Calculated properties

GaIn₄ScN₆ (space group P3), In-site Al (site 1 of 2), 1 in 12
functional: evGW0@PBEsol
calculated widest gap near the Fermi level: 1.525 eV
calculated gap between filled and empty levels: 1.525 eV

Ta₃Te₄ (space group P6₃/m)
functional: PBEsol
formation energy: -0.32 eV/atom

Ba2Nb5O9 (space group P4/mmm), Sb substituting for Nb (5-fold site), 1 in 10
functional: LDA
remark: doubtful: it includes the strain energy of another functional's geometry
substitution energy: 5.49 eV

Al₈V₄Sc (space group I4/mmm), neutral Sc-on-vanadium antisite defect, 26-atom cell
functional: WC
remark: doubtful
density of states within about 0.4 eV of the Fermi level: 0.740 states/eV per atom
spin polarisation near the Fermi level: -3.29 %
net spin moment of the cell: 2.005 μB
largest spin moment on one atom: 1.091 μB

Ga₂Hf₆N (space group Fm3̄m)
functional: PBEsol
volume: 17.8 Å³/atom

Nb5Mn4Ru (space group P4/mmm), Ni substituting for Ru, 1 in 4
functional: r2SCAN
density of states within about 0.4 eV of the Fermi level: 0.508 states/eV per atom
spin polarisation near the Fermi level: -2.17 %
net spin moment of the cell: 0.931 μB
largest spin moment on one atom: 0.429 μB

Sn₆Te₂Se₃ (space group C2)
functional: AM05
remark: doubtful: it includes the strain energy of another functional's geometry
formation energy: -0.24 eV/atom

Ta5MoN6 (space group P31m), neutral Ta vacancy (6-fold site), 36-atom cell
functional: PBEsol
density of states within about 0.4 eV of the Fermi level: 0.175 states/eV per atom

Ga₂MnMo₃C₂ (space group P3m1), (112̄0) surface plane, 7.5 Å film
functional: r2SCAN
calculated band gap: 0.00 eV

BiNbO4 (space group Cmc21), (110) surface, 11.3 Å film
functional: LDA
ionization potential: 6.75 eV

Cd2HgTe3 (space group P3m1), neutral H interstitial, 36-atom cell, from the pure elements
functional: LDA
remark: doubtful: it includes the strain energy of another functional's geometry
formation energy: 0.89 eV

AuRh₂Y₂ (space group P4/mbm), (100) surface plane, 10.7 Å film
functional: TM
work function: 3.26 eV

Li2TiN2 (space group P-3m1), (11-20) surface, 6.1 Å film
functional: GAM
calculated band gap: 1.71 eV

Sn₄Au (space group I4₁/a), (110) surface plane, 8.8 Å film
functional: LDA
surface energy: 0.62 J/m2

primitive tetragonal Rh₄YB₄
functional: r2SCAN
lattice constant a: 5.309 Å
lattice constant c: 7.415 Å
lab value: a = 5.308, c = 7.403 Å (diffraction)

Sc2ZrTiCo4 (space group P4/mmm)
functional: PBEsol
remark: doubtful
density of states within about 0.4 eV of the Fermi level: 0.861 states/eV per atom
spin polarisation near the Fermi level: 2.66 %
largest spin moment on one atom: 0.353 μB

TaAg₃SSe₃ (space group R3m)
functional: AM05
remark: doubtful: it includes the strain energy of another functional's geometry
formation energy: -0.42 eV/atom

Mn₃MoTi₂ (space group P4/mmm), (110) surface plane, 8.3 Å film
functional: WC
calculated band gap: 0.00 eV

BiSb₃S₆ (space group P2₁/m), Sb-site Ge (site 1 of 3), 1 in 12
functional: HSE06
remark: doubtful: it includes the strain energy of another functional's geometry
substitution energy: 0.89 eV

BiSr₂KO₅ (space group Immm)
functional: HSE06
calculated band gap: 2.96 eV

indium arsenide (space group P4₂/mnm), (001) surface plane, 6.5 Å film
functional: MACE-MPA-0 (machine-learned potential)
surface energy: 0.45 J/m2
lab value: InAs (F-43m): surface energy = 0.43 J/m² (single crystal, (110) face, indentation)

Na₄Ag₂SbBi (space group Amm2)
functional: PBEsol
hole mass (harmonic mean over directions): 0.330 m_e
shear modulus (Hill average): 14.98 GPa
Young's modulus (Hill average): 37.69 GPa
Poisson's ratio (Hill average): 0.258
longitudinal speed of sound in a polycrystal: 3.011 km/s
transverse speed of sound in a polycrystal: 1.720 km/s

CuZrGe (space group I4/mmm), Ge-site Ga, 10% Ga
functional: r2SCAN
lattice constant a: 3.806 Å
lattice constant c: 13.54 Å
mean distance from the doped site to its 9 nearest neighbours: 2.673 Å
change in volume per atom: 0.077 %

double perovskite NbCoSr₂O₆ (space group Fm3̄m), neutral native O interstitial, 40-atom cell, from the pure elements
functional: BLYP
remark: doubtful: it includes the strain energy of another functional's geometry
formation energy: 2.55 eV